Computed values

| compound | symmetry | case | functional | remark | result | lab value |
|---|---|---|---|---|---|---|
| HfSnPt2S8 | P2/m | - | HISS+SOC | - | calculated minimum direct energy gap 1.792 eV | - |
| SbB3P3As | Cm | - | GFN1-xTB (tight binding) | - | atomic volume 15.5 Å³/atom | - |
| NbPtTe4 | P2/m | - | rev-vdW-DF2 | - | crystal density 8.221 g/cc; nearest-neighbor distance averaged over all atoms 2.746 angstrom; cell parameter a 5.942 angstrom; cell parameter along the b axis 3.869 angstrom; cell length c 7.016 angstrom; lattice parameter β (conventional cell) 90.82 degrees | - |
| KAgRuCl6 | P312 | - | HLE17 | - | total magnetic moment per atom 0.22 μ_B/atom | - |
| Na2PdNiO4 | P2/m | spins parallel | PBEsol | - | atomic volume 10.5 Å³/atom | - |
| WCl6 | R-3 | at 3 GPa | r2SCAN+D3(BJ) | - | atomic volume 22.1 Å³/atom | WCl6 (R-3) at ambient pressure: volume = 25.50 Å³/atom (diffraction) |
| Rh4Ni3PtGe4 | P-43m | at 6 GPa | PET-OMAD-S (machine-learned potential) | - | atomic volume 14.1 Å³/atom | - |
| RuSn2 | I4/mcm | -0.8% strain applied along the [100] axis | rSCAN | - | average DOS within approximately ±0.2 eV of the Fermi level 0.586 states/eV per atom | - |
| In5Al2As3Sb4 | R3m | - | PET-OMAD-S (machine-learned potential) | - | enthalpy of formation -0.14 eV atom⁻¹ | - |
| MgCu2-type ScNi2 | - | -2% strain applied along the [001] axis | r2SCAN | - | average DOS within approximately ±0.2 eV of the Fermi level 0.675 states/eV per atom; elastic strain energy 2.240 meV per atom; uniaxial stress σ (positive in tension) -2.667 GPa | - |
| La2PbI2 | R-3m | (001) biaxial strain, ε = -0.5% | GW (G0W0@r2SCAN) | - | absorption edge at α = 10 μm⁻¹ 0.906 eV; optical reflectance for 589 nm light 24.76 %; index of refraction at 589 nm 2.480; extinction coefficient at 589 nm 1.037; index of refraction at 193 nm 1.627; extinction coefficient at 193 nm 1.770 | - |
| BaSrLaRuO6 | F-43m | - | r2SCAN | not the ground state; doubtful | directionally averaged hole effective mass (harmonic mean) 1.942 m₀ | - |
| YZr2Au4Zn | R-3m | - | LDA | - | average DOS within approximately ±0.2 eV of the Fermi level 0.726 states/eV per atom | - |
| TaTiSi4 | P2/c | (100) biaxial strain, ε = +1.5% | HSE06 | - | average DOS within approximately ±0.4 eV of the Fermi level 0.235 states/eV per atom; elastic strain energy 7.308 meV per atom; direction-averaged in-plane stress σip (positive for tension) 5.375 GPa | - |
| Sr2YFeO6 | Fm-3m | - | vdW-DF2 | - | bulk modulus B0 130 GPa | - |
| K2ScH5 | P4/mmm | - | PBEsol | - | elastic-constant Debye temperature TD 318.0 K | - |